Simulation summary

| Compound | Symmetry | observed | Functional | Result |
|---|---|---|---|---|
| PbCl4 | No. 92 | PbCl4 (C2/c): volume 30.40 Å³/atom (150 K, diffraction) | DFT-PBE | volume 40.3 Å³ per atom |
| SrHgPb | P63/mmc | - | DFT (r2SCAN) | formation energy -0.54 eV per atom |